Calculated properties

Formula	Space group	System	Method	Remark	V/N [A^3/atom]	experimental value
tetragonal MnFeCo6	P4/mmm	-	PBEsol	doubtful	10.4	-
tetragonal SrPbSn2O6	P4/mmm	-	LAK	-	13.8	-
orthorhombic Sr2BiNbO6	Pmm2	at p = 8 GPa	PBEsol	-	14.8	-
HfZrSi2O8	I-4m2	-3% biaxial strain in the (001) plane	PBEsol	-	10.4	-
Ca2AsH	P-6m2	at 6 GPa	PET-MAD-S 1.6 (machine-learned potential)	-	25.0	-
cubic PdSe	Fm-3m	-	PBE	-	18.5	PdSe (P42/mbc): volume = 19.50 Å³/atom (153 K, diffraction)
rhombohedral Ti2TaNbN4	R3m	ε_biax = -0.8% in the (0001) plane	PBEsol	-	9.8	-
monoclinic Ru2MoNi	P2/m	-	PET-OMat-S (machine-learned potential)	-	13.8	-
SrPbTi2O6	Pmm2	-0.75% biaxial strain in the (010) plane	CHGNet 0.3.0 (machine-learned potential)	-	12.8	-
orthorhombic ordered WGe0.5Si1.5	Imma	at p = 6 GPa	PET-OMat-S (machine-learned potential)	-	13.7	-
monoclinic ordered Ta0.5Nb0.5C	C2/m	under uniaxial strain of +0.8% in the [001] direction	r²SCAN	-	11.2	-
wurtzite ZnTe	-	ε_biax = -1.5% in the (0001) plane	PBE+D3(BJ)	-	27.6	unstrained ZnTe (P63mc): volume = 27.59 Å³/atom (diffraction)
cubic ordered ZnSe0.75S0.25	Pm-3m	-	MACE-MPA-0 (machine-learned potential)	-	18.6	-
Sr2TiSnO6	I4/m	-	optB88-vdW	-	13.0	-
2H delafossite CuGaO2	-	-	PET-MAD-S 1.6+D3(BJ) (machine-learned potential)	-	10.8	CuGaO2 (R-3m): volume = 11.32 Å³/atom (diffraction)
perovskite KZnF3	-	under uniaxial strain of +1% in the [001] direction	PBE+D3	-	14.2	unstrained KZnF3 (Pm-3m): volume = 13.29 Å³/atom (diffraction)
orthorhombic ordered Sn0.5Si0.5O2	Cmmm	-	MACE-MPA-0 (machine-learned potential)	-	10.2	-
hexagonal LuOs3B2	P6/mmm	ε_biax = +1.6% in the (10-10) plane	r²SCAN	-	13.3	unstrained LuOs3B2 (P6/mmm): volume = 13.16 Å³/atom (diffraction)
monoclinic HfSn3S7Se	Pm	-	SevenNet-0+D3(BJ) (machine-learned potential)	-	22.3	-
orthorhombic Ag3Cu3NAs	Pmmm	-	PBE	-	23.0	-
trigonal Pt4Au3Ag2Sn3	P-3m1	at p = 6 GPa	PET-OMAD-S (machine-learned potential)	-	16.7	-
cubic TlP	Pm-3m	-	r²SCAN	-	22.4	-
orthorhombic TiHf2NbSi8	Pmm2	-	PW91	-	15.7	-
Ba2TaOsO6	P4/mmm	-	rSCAN	doubtful	13.4	-
tetragonal SnSi2	I-4m2	ε_biax = -0.8% in the (110) plane	r²SCAN	-	24.4	-
CsCl-type PdAl	-	at p = 20 GPa	PET-OMAD-S (machine-learned potential)	-	12.7	-
tetragonal Be3CdO4	I-42m	-	MACE-MPA-0 (machine-learned potential)	-	9.0	-
zinc-blende InAs	-	under uniaxial strain of +1% in the [001] direction	PBE+D3	-	28.8	unstrained InAs (F-43m): volume = 27.79 Å³/atom (diffraction)
monoclinic InGa3Sb3As	Cm	-	PBEsol	-	28.4	-
rhombohedral Li2TaSbO6	R3	at p = 9 GPa	PBE	-	10.1	-
trigonal PdMoTe4	P-3m1	at p = 2 GPa	rev-vdW-DF2	-	24.4	-
monoclinic Ga2Al2P3As	Cm	under uniaxial strain of +1% in the [001] direction	PBE	-	21.6	-